Computed values

Q: What does SOGGA give for a P-on-Se substitution (P_Se) in Zr₅Sb₃Se [P6₃/mcm] (1 out of 4)?
A: The N(E) within ~0.4 eV of E_F is 0.570 states/eV per atom.

Q: What does SevenNet-0 (machine-learned potential) give for neutral interstitial Ir (Irᵢ) in Ir₂Cu₃Al₅ [C2/m] (30-atom supercell, referenced to the pure elements)?
A: The formation energy E_f is -1.14 eV.

In the lab, KAgCdS2 (alloy, P-3m1) shows a band gap of 1.92 eV (diffuse reflectance).
Q: What does HSE06 give for KAgCdS2 [P2/c]?
A: The calculated largest spacing between adjacent energy levels near the Fermi level is 2.865 eV and the calculated highest occupied to lowest unoccupied eigenvalue gap is 2.865 eV.

Task: estimate the HSEsol result for NbCo₂Te₃ [P2₁/m].
Answer: calculated energy band gap 0.00 eV

Task: estimate the r2SCAN result for CuCd₂InS₄ [I4̄2m].
Answer: bulk modulus 67 GPa

Q: What does HLE16 give for Rb2PuCl6 [P-3m1]?
A: The net magnetic moment μ is 0.44 μB per atom.

Task: estimate the PBEsol result for a Si-on-Al substitution (Si_Al) (site 5 of 8) in ordered AlP₀.₅As₀.₅ [P3m1] (1 out of 32) (remark: doubtful: the moment doesn't fit the electron count, so bands are partly filled on this k-mesh).
Answer: calculated largest spacing between adjacent energy levels near the Fermi level 0.578 eV and calculated highest occupied to lowest unoccupied eigenvalue gap 0.000 eV

Q: What does r2SCAN give for Ca2Cu2AsSb [P-6m2]?
A: The N(E) within ~0.2 eV of E_F is 0.132 states/eV per atom.

Task: estimate the PET-MAD-S 1.6 (machine-learned potential) result for Zn4Ge4SiAs7 [C2] (far pair).
Answer: pair interaction energy E_int (negative values indicate attraction) 0.088 eV

Q: What does PET-OMAD-S (machine-learned potential) give for a Na-on-Ca substitution (Na_Ca) in CaAg₂In₂ [Fmmm] (1 out of 6)?
A: The substitution energy E_sub is 1.24 eV.

Task: estimate the BEEF-vdW result for a slab model of the (101̄0) surface of CoAuSn₄ (parent-cubic {211} orientation, thickness of about 8 Å, with replacement of the outermost tin by bismuth) (remark: doubtful: a label or description may not fit the structure that was computed).
Answer: work function φ 4.38 eV

Q: What does PBEsol give for La2RhCo3As4 [P-4m2]?
A: The cell parameter a is 4.171 Å and the length of lattice vector c is 9.506 Å.

Task: estimate the PBEsol+D3(BJ) result for a Hg-on-In substitution (Hg_In) (next to 1 In and 3 Se) in In₂GaSe₃ [C2/m] (1 out of 12) (remark: doubtful: it includes the strain energy of another functional's geometry).
Answer: substitution energy E_sub 1.21 eV

Q: What does r2SCAN give for Pd₂Co₂Ni₂Si₃ [Amm2] (remark: doubtful: a missing or small moment may come from starting with too little spin, or none)?
A: The enthalpy of formation is -0.43 eV atom⁻¹.

Task: estimate the HSE06 result for a neutral O vacancy (site 2 of 8) in Cd3Ga2GeO8 [Cm] (28-atom cell, from the pure elements) (remark: doubtful: it includes the strain energy of another functional's geometry).
Answer: formation energy E_f 3.06 eV

Task: estimate the HSE06 result for Zr substituting for Sc in Mg2Sc3Pd3 [P63/mcm] (1 in 12).
Answer: substitution energy E_sub 0.38 eV

Q: What does PET-OMat-S (machine-learned potential) give for ZrFeSb [P63mc]?
A: The elastic constant C44 is 67.67 GPa, the Poisson's ratio (Hill) is 0.288, the polycrystalline longitudinal elastic wave velocity v_l is 5.015 km/s, the polycrystalline shear wave velocity is 2.735 km/s and the elastic Debye temperature θ_D is 342.7 K.

Task: estimate the rVV10 result for Mo₃S₂SeTe₃ [Cm].
Answer: orientationally averaged effective hole mass (harmonic average) 1.168 m_e, isotropic shear modulus μ (Hill approximation) 21.06 GPa, Hill Young's modulus E_H 54.93 GPa and Poisson's ratio (Hill) 0.304

Q: What does r2SCAN+D3(BJ)-ATM give for the (11-20) surface of HfZrCu6 [R-3] (3.7 Å film) (remark: doubtful: it includes the strain energy of another functional's geometry)?
A: The surface energy γ is 2.23 J/m².

Q: What does PBEsol give for Ta2Ni3Ge [P63/mmc]?
A: The cell volume per atom is 13.0 Å³ per atom.

Q: What does r2SCAN give for neutral antisite Hf on the K sublattice (Hf_K) in K₂HfPoO₆ [Fm3̄m] (30-atom supercell, referenced to the pure elements) (remark: doubtful)?
A: The formation energy E_f is -2.11 eV.

Q: What does r2SCAN give for ordered InTe₀.₇₅S₀.₂₅ [Pm] (remark: doubtful: it relaxed to a cell whose proportions differ from the given one's by over 8%)?
A: The calculated energy band gap is 0.92 eV.

Q: What does r2SCAN give for a neutral missing Nb atom (V_Nb) (site 1 of 2) in Nb₆O [C2/m] (28-atom supercell)?
A: The N(E) within ~0.4 eV of E_F is 0.805 states/eV per atom.

In experiments on undoped LaGaO3 (Pnma), the band gap is 4.4 eV.
Task: estimate the HSE06 result for Eu substituting for La in rhombohedral LaGaO3 [R-3c] (25% Eu).
Answer: calculated largest spacing between adjacent energy levels near the Fermi level 3.294 eV, calculated highest occupied to lowest unoccupied eigenvalue gap 2.068 eV, total magnetization of the cell 6 Bohr magnetons and highest spin moment of any atom 5.916 Bohr magnetons